Calculated properties

## Cs$_2$Na$_2$HgSb$_2$ (R$\bar{3}$m, No. 166)
PBEsol results
average electron effective mass: 0.26 m_e

## ZnAl$_2$Te$_4$ (zinc aluminum telluride) (P$\bar{4}$2m, No. 111)
r²SCAN+rVV10 results
remark: doubtful: it includes the strain energy of another functional's geometry
ΔH$_f$: -0.54 eV/atom

## Ga$_2$Al$_8$P$_4$Sb$_5$As (C2, No. 5)
M06 results
calculated electronic band gap: 1.95 eV

## HfTi$_3$Si$_2$ (Fmm2, No. 42)
r2SCAN results
average volume per atom: 16.2 Å^3/atom

## Nb$_8$Cu (I4/mmm, No. 139)
r2SCAN results
compression modulus: 175 GPa

## Mg$_3$P$_2$ (trimagnesium diphosphide) (C2/m, No. 12)
SevenNet-l3i5 (machine-learned potential) results
frequency of the lowest Γ-point optical mode (negative values denote imaginary frequencies): 36.09 cm⁻¹

## Mg2ZrAu2Ga2 (R-3m)
r2SCAN results
D$_{calc}$: 8.537 g/cm^3
mean nearest-neighbour (NN) spacing: 2.686 Å
lattice parameter along the a axis: 4.372 Å
unit cell dimension c: 23.73 Å
mean bond length between the Zr site and its 14 nearest neighbours: 3.053 Å

## Sr$_2$ZrPt$_3$Sb$_4$ (P$\bar{4}$m2, No. 115), (001) plane strained biaxially by +2.4%
r2SCAN results
lattice parameter along the a axis: 4.725 Å
unit cell dimension c: 11.13 Å
D$_{calc}$: 8.947 g/cm^3
mean nearest-neighbour (NN) spacing: 2.889 Å
minimum first-shell distance around Pt: 2.693 Å
longest Pt bond length in the first coordination shell: 2.840 Å

## NaCr$_3$O$_6$ (Cc, No. 9)
r2SCAN results
magnetization M: 0.70 μB per atom

## Cd$_4$Pd$_2$GaAl (P$\bar{6}$m2, No. 187), (0001) plane strained biaxially by -2.4%
r²SCAN+rVV10 results
density of states within about 0.2 eV of the Fermi energy: 0.192 states/eV per atom

## Y3CuO (P4/mbm)
LDA results
ΔH$_f$: -1.37 eV/atom

## Pt$_4$NiGa (Cmmm, No. 65), FM
TM results
magnetization M: 0.19 μB per atom

## Ca2OsBiO6 (R-3)
PBEsol+SOC results
highest spin moment of any atom: 1.551 μ_B
magnitude of the largest atomic orbital magnetic moment: 0.110 μ_B

## Pb$_6$Se$_5$Te (P$\bar{3}$m1, No. 164)
MS2 results
average volume per atom: 29.4 Å^3/atom

## RuPt$_2$AgCu$_4$ (R$\bar{3}$m, No. 166), (11$\bar{2}$0) plane strained biaxially by +1.5%
r2SCAN results
magnetization M: 0.29 μB per atom

## Mg$_3$Pt$_4$Ga (P4/mmm, No. 123)
PBEsol results
ΔH$_f$: -0.77 eV/atom

## MgZnO$_2$ (R$\bar{3}$m, No. 166)
PBEsol+D3(BJ) results
remark: doubtful: it includes the strain energy of another functional's geometry
ΔH$_f$: -2.14 eV/atom

## Ga$_4$AlBN$_6$ (R3, No. 146)
PET-OMat-S+D3(BJ) (machine-learned potential) results
elastic constant C$_{44}$: 117.1 GPa
Hill-averaged Poisson ratio: 0.233
estimated Vickers hardness (empirical correlation): 19.57 GPa
polycrystalline longitudinal sound velocity: 8.288 km/s
aggregate shear-wave velocity V$_S$: 4.891 km/s
Debye temperature from elastic constants: 743.1 K

## Cr2Ru3Sn (P4/mmm), on the lattice of Cr2Ru3Al
r2SCAN results
density of states within about 0.2 eV of the Fermi energy: 0.916 states/eV per atom
spin polarization around the Fermi energy: 90.83 %
highest spin moment of any atom: 2.098 μ_B

## Pt$_4$NiHg (P4/mmm, No. 123), keeping the Pt$_4$NiZn lattice
HSE06 results
magnetization M: 0.31 μB per atom

## TiSrP2O8 (P-3m1)
BEEF-vdW results
average volume per atom: 13.7 Å^3/atom
experimental value: TiSrP2O8 (C2/c): volume = 12.90 Å³/atom (293 K, diffraction)

## MgMn2SSe2 (Imm2)
PBEsol results
remark: not the ground state
compression modulus: 56 GPa

## ZrW$_2$AlC$_4$ (C2/m, No. 12)
LAK results
density of states within about 0.2 eV of the Fermi energy: 0.286 states/eV per atom

## Lu3MnFeSb3O14 (R-3m), on the lattice of La3MnFeSb3O14
PBEsol+DMFT results
long-time d-shell moment in the paramagnet (maximum over sites): 4.861 μ_B
max. d-shell μ$_{inst}$: 4.875 μ_B